Q: What does r²SCAN+D4 give for GaAlNSb (R3m) (at 4 GPa)?
A: The calculated electronic band gap is 0.00 eV.

Task: estimate the r2SCAN meta-GGA result for Al2Cu (P-3m1) (+2% biaxial strain in the (0001) plane, other dimensions held) (remark: without LO-TO splitting).
Answer: highest phonon wavenumber at q = 0 (without LO–TO splitting) 338 cm⁻¹

Q: What does PBE+D3(BJ) give for SnGeSSe3 (P3m1)?
A: The average volume per atom is 23.2 Å³ per atom.

Q: What does AM05 give for MnNbSn2 (P21) (remark: doubtful: it includes the strain energy of another functional's geometry)?
A: The ΔHf is 0.08 eV/atom.

Task: estimate the MACE-MPA-0+D3(BJ) (machine-learned potential) result for the silver copper selenide AgCuSe (Cmcm) (+1.8% shear strain between [001] and [100]).
Answer: energy relative to the unstrained structure 0.349 meV atom⁻¹ and shearing stress 0.323 GPa

Task: estimate the DFT (PBE) result for O3-NaRuO2 (-4.5% uniaxial strain along [0001]).
Answer: unit-cell edge length a 3.159 Å, c-axis lattice parameter 15.26 Å, density 5.894 g cm⁻³, ⟨dNN⟩ 2.163 Å, shortest center-to-vertex distance in the O coordination polyhedron 2.093 Å and first-shell O bond distance (max.) 2.093 Å
Experimentally, unstrained NaRuO2 (R-3m) has a = 3.018, c = 16.493 Å (diffraction).

Q: What does DFT (PBEsol) give for the barium telluride BaTe2 (I4/mcm) (-1% biaxial strain in the (001) plane) (remark: without LO-TO splitting)?
A: The highest phonon wavenumber at q = 0 (without LO–TO splitting) is 174 cm⁻¹.

Task: estimate the DFT (PBE) result for ordered Si0.5Sn0.5 (Cm) (+1.5% uniaxial strain along [010]).
Answer: density of states within about 0.2 eV of the Fermi energy 0.069 states/eV per atom, energy relative to the unstrained structure 1.589 meV atom⁻¹ and applied uniaxial stress (σ > 0 for tension) 1.316 GPa

Task: estimate the DFT (PBEsol) result for Fe3MnPt3Ni5 intermetallic (Pmmm).
Answer: density 12.55 g cm⁻³, ⟨dNN⟩ 2.506 Å, unit-cell edge length a 3.626 Å, b-axis length 3.669 Å, c-axis lattice parameter 10.95 Å and mean distance between the manganese site and the 12 closest atoms 2.680 Å

Task: estimate the DFT (PBEsol) result for Fe4CoPt5 (P4/mmm) (-1.5% uniaxial strain along [100]) (remark: doubtful).
Answer: energy relative to the unstrained structure 3.870 meV atom⁻¹

Task: estimate the DFT (PBE) result for ordered Sn0.2Si0.8C (I-4m2) (+1.12% shear strain between [110] and [001]).
Answer: average electron effective mass 0.30 mₑ

Q: What does DFT (PBEsol) give for the magnesium cadmium zinc oxide Mg6CdZnO8 (P4/mmm) (+1% uniaxial strain along [001]) (remark: doubtful)?
A: The reciprocal of the direction-averaged inverse hole effective mass is 0.632 mₑ.

Q: What does vdW-DF-cx give for Pb3Si3N8 (R3)?
A: The calculated smallest valence-to-conduction band gap at the same k-point is 0.444 eV.

Q: What does vdW-DF-cx give for the yttrium scandium indium nitride YSc6InN8 (Cmmm) (+1.5% biaxial strain in the (001) plane)?
A: The average electron effective mass is 0.26 mₑ.

Q: What does DFT (PBEsol) give for ordered Hf0.75Zr0.25Se2 (Amm2)?
A: The unit-cell edge length a is 4.570 Å, the b-axis length is 9.118 Å, the c-axis lattice parameter is 13.27 Å, the density is 7.560 g cm⁻³, the ⟨dNN⟩ is 2.652 Å and the shortest center-to-vertex distance in the Se coordination polyhedron is 2.645 Å.

Q: What does DFT (PBEsol) give for PdNi2 intermetallic (P63/mmc) (at 5 GPa)?
A: The net spin moment is 0.48 μB per atom.

Task: estimate the MACE-MPA-0 (machine-learned potential) result for AgCuHgI4 (P222).
Answer: ΔHf -0.41 eV/atom

Task: estimate the PBEsol+D3 result for Zn2InGaAl2O8 (Pm).
Answer: calculated smallest valence-to-conduction band gap at the same k-point 1.682 eV

Task: estimate the DFT (PBEsol) result for MnPdCo2Ni4 intermetallic (Pmm2).
Answer: density of states within about 0.2 eV of the Fermi energy 1.517 states/eV per atom, spin polarisation in the vicinity of the Fermi level -22.93 % and maximum local spin moment 2.627 μB

Task: estimate the mBJ result for the lutetium scandium aluminum oxide LuScAl2O6 (P21/c).
Answer: calculated electronic band gap 4.48 eV

Task: estimate the DFT (PBEsol) result for the magnesium tin arsenide MgSnAs2 (R3m) (-4.5% uniaxial strain along [0001]).
Answer: energy relative to the unstrained structure 10.14 meV atom⁻¹ and applied uniaxial stress (σ > 0 for tension) -2.525 GPa

Q: What does DFT-LDA give for Nb2GeSn (P3m1) (remark: doubtful: it includes the strain energy of another functional's geometry)?
A: The ΔHf is 0.28 eV/atom.

Task: estimate the DFT (PBEsol) result for the indium aluminum gallium arsenide In2AlGaAs4 (P3m1) (at 1.5 GPa).
Answer: volume change -2.322 %

Q: What does GW (G₀W₀@PBE) give for GaAlN2 (P4/mmm) (-2% uniaxial strain along [001])?
A: The calculated smallest valence-to-conduction band gap at the same k-point is 2.783 eV.

Q: What does DFT (PBE) give for sudburyite (PdSb) (+4.5% biaxial strain in the (10-10) plane)?
A: The average volume per atom is 21.8 Å³ per atom.
As measured, unstrained PdSb (P63/mmc) has a volume of 20.10 Å³/atom (diffraction).

Task: estimate the LAK result for SrGaSn intermetallic (P63/mmc) (remark: doubtful: it includes the strain energy of another functional's geometry).
Answer: ΔHf -0.52 eV/atom

Task: estimate the GW (G₀W₀@PBEsol) result for TiSiO4 (Cmmm).
Answer: calculated smallest valence-to-conduction band gap at the same k-point 2.941 eV

Q: What does rev-vdW-DF2 give for InB7N8 (Cmm2) (at 8 GPa)?
A: The unit-cell edge length a is 5.304 Å, the b-axis length is 11.39 Å, the c-axis lattice parameter is 4.559 Å, the density is 3.648 g cm⁻³, the ⟨dNN⟩ is 1.487 Å and the shortest center-to-vertex distance in the B coordination polyhedron is 1.365 Å.

Task: estimate the MACE-MPA-0 (machine-learned potential) result for cubic perovskite CaNbO3.
Answer: softest optical mode frequency at q = 0 (negative if unstable) -137.8 cm⁻¹

Q: What does DFT (PBEsol) give for wurtzite BeSe (+3% biaxial strain in the (0001) plane)?
A: The softest optical mode frequency at q = 0 (negative if unstable) is 95.10 cm⁻¹ and the mean clamped-ion dielectric constant is 6.061.
Measurements on unstrained BeSe (F-43m) find an electronic permittivity of 6.1.

Q: What does PBE+U give for the cesium lithium chromium oxide Cs2Li3CrO4 (Ibam)?
A: The average volume per atom is 15.7 Å³ per atom.

Q: What does DFT (PBEsol) give for the lead bismuth vanadium oxide Pb2BiVO6 (P4/mmm) (remark: not the ground state)?
A: The ΔHf is -1.35 eV/atom.